DFT results

Within vdW-DF-cx, cubic BaZrO3 (Pm-3m) is found to have an orientation-averaged shear modulus G of 99.1 GPa, a polycrystalline elastic modulus E of 247 GPa, an effective isotropic Poisson ratio of 0.246, an elastic constant C$_{11}$ of 323 GPa, an elastic constant C$_{12}$ of 81.3 GPa and an elastic constant C$_{13}$ of 81.3 GPa. Experimentally, it has a shear modulus of 97.2 GPa (polycrystal, 96% dense, 298 K), a Young's modulus of 240.5 GPa (polycrystal, 96% dense, 298 K) and a Poisson's ratio of 0.31.
Within LAK, rock salt RbBr (Fm-3m) is found to have an orientation-averaged shear modulus G of 8.05 GPa, a polycrystalline elastic modulus E of 20.9 GPa, an effective isotropic Poisson ratio of 0.300, an elastic constant C$_{11}$ of 43.5 GPa, an elastic constant C$_{12}$ of 4.4 GPa and an elastic constant C$_{13}$ of 4.4 GPa. Experiment gives it a shear modulus of 6.5 GPa (298 K, Hill average of single-crystal elastic constants, ultrasonic), a Young's modulus of 17 GPa (polycrystal, 298 K), a Poisson's ratio of 0.298 (isotropic average of measured elastic constants), a C11 of 31.52 GPa (cubic, single crystal, 300 K) and a C12 of 4.8 GPa (single crystal).
frankdicksonite (BaF$_{2}$) was studied in DFT-LDA, where its orientation-averaged shear modulus G equals 27.7 GPa, its polycrystalline elastic modulus E equals 73.7 GPa, its effective isotropic Poisson ratio equals 0.329, its elastic constant C$_{11}$ equals 106 GPa, its elastic constant C$_{12}$ equals 54.8 GPa and its elastic constant C$_{13}$ equals 54.8 GPa. In the lab, it shows a shear modulus of 25 GPa (cubic, 293 K, polycrystal average from single-crystal data), a Young's modulus of 65 GPa, a Poisson's ratio of 0.31 (cubic, 293 K, polycrystal average from single-crystal data), a C11 of 91.99 GPa (single crystal, 298 K) and a C12 of 41.12 GPa (300 K, ultrasonic pulse-echo).
szomolnokite (FeSO$_{4}$·H$_{2}$O) was studied in PBE+U, where its orientation-averaged shear modulus G equals 23.7 GPa, its polycrystalline elastic modulus E equals 60.5 GPa, its effective isotropic Poisson ratio equals 0.278, its elastic constant C$_{11}$ equals 111 GPa, its elastic constant C$_{12}$ equals 51.1 GPa and its elastic constant C$_{13}$ equals 27.4 GPa.
cubic elpasolite Cs$_{2}$KMnF$_{6}$ was studied in r2SCAN+D3, where its orientation-averaged shear modulus G equals 19.5 GPa, its polycrystalline elastic modulus E equals 50.6 GPa and its effective isotropic Poisson ratio equals 0.295.
CrOCl (Pmmn) was studied in r2SCAN meta-GGA, where its orientation-averaged shear modulus G equals 22.1 GPa, its polycrystalline elastic modulus E equals 55.1 GPa, its effective isotropic Poisson ratio equals 0.249, its elastic constant C$_{11}$ equals 184 GPa, its elastic constant C$_{12}$ equals 31.6 GPa and its elastic constant C$_{13}$ equals 7.3 GPa.
dwornikite (NiSO$_{4}$·H$_{2}$O) was studied in r2SCAN+U, where its orientation-averaged shear modulus G equals 33.7 GPa, its polycrystalline elastic modulus E equals 86.8 GPa, its effective isotropic Poisson ratio equals 0.288, its elastic constant C$_{11}$ equals 165 GPa, its elastic constant C$_{12}$ equals 71.1 GPa and its elastic constant C$_{13}$ equals 40.3 GPa.
europium iron garnet (Eu$_{3}$Fe$_{5}$O$_{12}$) was studied in revPBE, where its orientation-averaged shear modulus G equals 55.2 GPa, its polycrystalline elastic modulus E equals 144 GPa, its effective isotropic Poisson ratio equals 0.300, its elastic constant C$_{11}$ equals 194 GPa, its elastic constant C$_{12}$ equals 82.9 GPa and its elastic constant C$_{13}$ equals 82.9 GPa. Experiment gives it a shear modulus of 74.5 GPa (garnet, 298 K, Hill average of single-crystal stiffnesses), a Young's modulus of 192.6 GPa (garnet, 298 K, Hill average of single-crystal stiffnesses), a Poisson's ratio of 0.293 (garnet, 298 K, Hill average of single-crystal stiffnesses), a C11 of 251 GPa (garnet) and a C12 of 107 GPa (garnet, single crystal, 300 K).
c-Hf$_{3}$N$_{4}$ was studied in AM05, where its orientation-averaged shear modulus G equals 153 GPa, its polycrystalline elastic modulus E equals 384 GPa, its effective isotropic Poisson ratio equals 0.254, its elastic constant C$_{11}$ equals 474 GPa, its elastic constant C$_{12}$ equals 154 GPa and its elastic constant C$_{13}$ equals 154 GPa.
rock salt EuSe (Fm-3m) was studied in RPBE, where its orientation-averaged shear modulus G equals 28.6 GPa, its polycrystalline elastic modulus E equals 68.2 GPa, its effective isotropic Poisson ratio equals 0.195, its elastic constant C$_{11}$ equals 93.9 GPa, its elastic constant C$_{12}$ equals 9.0 GPa and its elastic constant C$_{13}$ equals 9.0 GPa. Experimentally, it has a C11 of 116 GPa (cubic, 77 K) and a C12 of 12 GPa (cubic, 77 K).
NaAl11O17 (P63/mmc) was studied in revPBE, where its orientation-averaged shear modulus G equals 67.9 GPa, its polycrystalline elastic modulus E equals 176 GPa, its effective isotropic Poisson ratio equals 0.297, its elastic constant C$_{11}$ equals 301 GPa, its elastic constant C$_{12}$ equals 120 GPa and its elastic constant C$_{13}$ equals 59.5 GPa. As measured, it has a Young's modulus of 210 GPa (beta alumina, ceramic, nominal composition), a Poisson's ratio of 0.25 (β-Al2O3), a C11 of 338 GPa (beta alumina, single crystal, inelastic neutron scattering) and a C12 of 143 GPa (beta alumina, single crystal, inelastic neutron scattering).
Within RPBE, Mn$_{2}$SiO$_{4}$ (Pnma) is found to have an orientation-averaged shear modulus G of 28.8 GPa, a polycrystalline elastic modulus E of 72.2 GPa, an effective isotropic Poisson ratio of 0.252, an elastic constant C$_{11}$ of 115 GPa, an elastic constant C$_{12}$ of 54.5 GPa and an elastic constant C$_{13}$ of 5.1 GPa. Measurements on Mn2SiO4 (Pnma) find a shear modulus of 54.6 GPa (olivine, single crystal, 298 K, Hill average of single-crystal constants, resonance) and a Poisson's ratio of 0.315 (300 K, isotropic aggregate average, from elastic constants).
Within SCAN, La$_{3}$S$_{4}$ (I-43d) is found to have an orientation-averaged shear modulus G of 25.5 GPa, a polycrystalline elastic modulus E of 69.1 GPa, an effective isotropic Poisson ratio of 0.355, an elastic constant C$_{11}$ of 109 GPa, an elastic constant C$_{12}$ of 64.7 GPa and an elastic constant C$_{13}$ of 64.7 GPa.
rutile SnO$_{2}$ was studied in DFT-LDA, where its orientation-averaged shear modulus G equals 92.8 GPa, its polycrystalline elastic modulus E equals 242 GPa, its effective isotropic Poisson ratio equals 0.306, its elastic constant C$_{11}$ equals 248 GPa, its elastic constant C$_{12}$ equals 179 GPa and its elastic constant C$_{13}$ equals 156 GPa. Experiment gives SnO2 (P42/mnm) a shear modulus of 101.8 GPa (single crystal, average of measured elastic constants), a Young's modulus of 263 GPa (298 K), a Poisson's ratio of 0.29 (single crystal, Voigt-Reuss-Hill average of ultrasonic elastic constants), a C11 of 261.7 GPa (single crystal), a C12 of 177.2 GPa (single crystal) and a C13 of 155.5 GPa (single crystal).
Within r2SCAN+D3, gamma-CuBr (F-43m) is found to have an orientation-averaged shear modulus G of 10.9 GPa, a polycrystalline elastic modulus E of 30.6 GPa, an effective isotropic Poisson ratio of 0.404, an elastic constant C$_{11}$ of 60.6 GPa, an elastic constant C$_{12}$ of 49.0 GPa and an elastic constant C$_{13}$ of 49.0 GPa. As measured, it has a C11 of 43.5 GPa and a C12 of 34.9 GPa.
Within OFR2, hexagonal CrH (P63/mmc) is found to have an orientation-averaged shear modulus G of 165 GPa, a polycrystalline elastic modulus E of 410 GPa, an effective isotropic Poisson ratio of 0.247, an elastic constant C$_{11}$ of 458 GPa, an elastic constant C$_{12}$ of 188 GPa and an elastic constant C$_{13}$ of 160 GPa.